hybrid DFT (HSE06) gives trigonal Gd2CN2O2 in P-3m1 a largest on-site spin moment of 6.855 μ_B.
r2SCAN+D3(BJ) predicts that trigonal CaVZnF6 in P312 has a largest on-site spin moment of 2.426 μ_B.
HISS gives cubic Nd3BaN in Pm-3m a largest on-site spin moment of 3.105 μ_B.
r2SCAN+rVV10 gives monoclinic BaMnSO in P21/m (with the lattice vectors of BaCoSO) a largest on-site spin moment of 3.873 μ_B.
HISS gives hexagonal CsTbS2 in P63/mmc a largest on-site spin moment of 5.993 μ_B.
WC predicts that MgVO2 in C2/m (+1% uniaxial strain along [100]) has a largest on-site spin moment of 1.954 μ_B.
DFT (LDA) gives tetragonal MnTe in I-4m2 a largest on-site spin moment of 4.444 μ_B. Experimentally, MnTe (NiAs type, P63/mmc) has an ordered moment of 5 μB (for Mn).
AM05+U predicts that trigonal BaCo2F6 in P-31m has a largest on-site spin moment of 2.801 μ_B.
hybrid DFT (HSE06) gives rhombohedral FeInF6 in R-3 (remark: not the ground state) a largest on-site spin moment of 4.292 μ_B.
PBEsol+SOC gives MnZnCl2 in C2/m (on the lattice of MnHgCl2) a largest on-site spin moment of 4.352 μ_B and a magnitude of the largest atomic orbital magnetic moment of 0.005 μ_B.
DFT-PBEsol predicts that Ca2ZrMnO6 in Fm-3m (on the lattice of Sr2ZrMnO6) has a largest on-site spin moment of 2.472 μ_B.
vdW-DF-cx gives CsOsF6 in R-3 (+1.5% uniaxial strain along [1-100]) a largest on-site spin moment of 2.166 μ_B.
hybrid DFT (HSE06) gives Sr3Mg2CoO6 in C2 a largest on-site spin moment of 2.529 μ_B and an excess enthalpy over a mechanical mixture of P3121 SrMgO2 and P3121 SrCoO2 of -3.573 meV/atom.
DD-r2SCANH predicts that CuCrO2 in Cmcm (at 6 GPa) has a largest on-site spin moment of 2.515 μ_B. Experimentally, CuCrO2 (R-3m) at ambient pressure has an ordered moment of 2.8 μB (single crystal, for Cr, 5 K, neutron diffraction).
WC gives monoclinic Na2AuCoO4 in Cm (under biaxial strain of +0.75% in the (100) plane) a largest on-site spin moment of 1.525 μ_B.
HISS gives L12 MnNi3 (uniaxial strain ∥ [001]: +2%, transverse dimensions constant) a largest on-site spin moment of 4.085 μ_B. In experiments on unstrained MnNi3 (Pm-3m), the ordered moment is 3.18 μB (powder, for Mn, ordered, W = 0.905, neutron diffraction).
HSEsol gives trigonal RuCoPbO6 in P312 (under 2 GPa pressure) a largest on-site spin moment of 1.736 μ_B.
rVV10 predicts that GdHAt2 in P63/mmc (on the lattice of LuHAt2) has a largest on-site spin moment of 6.797 μ_B.
HSE06+D3(BJ) gives orthorhombic CuSiO3 in Pmma (+1% biaxial strain parallel to (001), zero out-of-plane strain) (remark: not the ground state) a largest on-site spin moment of 0.778 μ_B, an E_strain of 1.623 meV/atom and an average in-plane stress (tensile positive) of 2.281 GPa.
DFT-PBEsol gives Ba2CrSbO6 in Fm-3m (+1.5% biaxial strain in the (111) plane) a largest on-site spin moment of 2.506 μ_B, an E_strain of 5.946 meV/atom and an average in-plane stress (tensile positive) of 4.802 GPa.
DFT-PBEsol gives Ni3Zn3Si in R-3m (on the lattice of Ni3Zn3Ga) a largest on-site spin moment of 0.000 μ_B.
HISS predicts that orthorhombic Ca2VO3 in Immm (-0.8% axial strain in the [010] direction) has a largest on-site spin moment of 2.462 μ_B, an E_strain of 0.681 meV/atom and a uniaxial tensile stress (negative in compression) of -2.238 GPa.
DFT (r2SCAN) gives Ca2ScRuO6 in Fm-3m (remark: not the ground state) a largest on-site spin moment of 1.757 μ_B.
DFT (r2SCAN) predicts that rhombohedral Ba3NiO4 in R-3c (-2.4% axial strain in the [11-20] direction) has a largest on-site spin moment of 1.367 μ_B, an E_strain of 3.869 meV/atom and a uniaxial tensile stress (negative in compression) of -2.882 GPa.